orthorhombic Rb5ClI4 (Immm)
functional: PET-MAD-S 1.6 (machine-learned potential)
remark: without LO-TO splitting
highest zone-center phonon frequency: 113 cm⁻¹

cubic BeZnB (F-43m)
functional: AM05
elastic constant C44: 95.77 GPa
Drude plasma energy (mean over directions): 8.554 eV
resistivity times mean free path, ρλ (mean over directions): 6.954 10⁻¹⁶ Ω m²
Poisson's ratio (Hill average): 0.232
longitudinal speed of sound in a polycrystal: 7.487 km/s
transverse speed of sound in a polycrystal: 4.425 km/s

tetragonal AuInI4 (I-4)
functional: r2SCAN
remark: without LO-TO splitting
highest zone-center phonon frequency: 174 cm⁻¹

tetragonal V5TaIr2 (P-4m2)
functional: SevenNet-l3i5 (machine-learned potential)
remark: without LO-TO splitting
highest zone-center phonon frequency: 278 cm⁻¹

monoclinic Zn2TeSe (Cm), under biaxial strain of +2.4% in the (001) plane
functional: HSE06
calculated smallest direct gap: 2.114 eV
experiment: unstrained ZnSe0.5Te0.5 (alloy, F-43m): band gap = 2.12 eV

orthorhombic RuW2C2N (Amm2)
functional: PBEsol
calculated band gap: 0.0 eV

rhombohedral Ba4CaTe5 (R-3m)
functional: MACE-MPA-0 (machine-learned potential)
lowest optical phonon at the zone centre (negative if imaginary): 34.38 cm⁻¹

tetragonal Zn2GeSiP4 (I-4)
functional: r²SCAN+D3(BJ)
volume: 19 Å³ per atom

orthorhombic CdZn4SeTe4 (Imm2)
functional: PBEsol
shear modulus (Hill average): 22.28 GPa
Young's modulus (Hill average): 58.30 GPa
Poisson's ratio (Hill average): 0.308
longitudinal speed of sound in a polycrystal: 3.742 km/s
transverse speed of sound in a polycrystal: 1.971 km/s

orthorhombic Ca8SeSTe6 (Pmm2)
functional: PET-MAD-S 1.6 (machine-learned potential)
shear modulus (Hill average): 10.14 GPa
Young's modulus (Hill average): 27.58 GPa
highest zone-centre vibration of the computed cell: 248.8 cm⁻¹
Poisson's ratio (Hill average): 0.360
longitudinal speed of sound in a polycrystal: 3.730 km/s
transverse speed of sound in a polycrystal: 1.746 km/s

rhombohedral Mg2Cd3S5 (R3m), under biaxial strain of +1.5% in the (0001) plane
functional: AM05
volume: 25 Å³ per atom

CaYPdAg (F-43m)
functional: LDA
volume: 21 Å³ per atom

hexagonal MnCoGe (P63/mmc), under biaxial strain of +0.8% in the (10-10) plane
functional: PBEsol
density of states within about 0.2 eV of the Fermi level: 0.773 states/eV per atom
spin polarisation near the Fermi level: -7.44 %
largest spin moment on one atom: 2.489 μB
energy relative to the unstrained cell: 1.618 meV/atom
mean in-plane stress, positive in tension: 2.599 GPa
experiment: MnCoGe (hexagonal Ni2In-type, P63/mmc): ordered moment = 2.4 μB (for Mn, NMR)

Rb2LiTeH (P4/mmm)
functional: PET-OMat-S (machine-learned potential)
lowest optical phonon at the zone centre (negative if imaginary): -490.6 cm⁻¹

cubic TaMnIrTl (F-43m)
functional: rev-vdW-DF2
density of states within about 0.4 eV of the Fermi level: 0.683 states/eV per atom

orthorhombic In3AlP4 (Pmm2)
functional: HISS
calculated band gap: 2.4 eV
experiment: In3AlP4 (alloy, P63mc): band gap = 2.05 eV (nanostructure, 300 K, cathodoluminescence)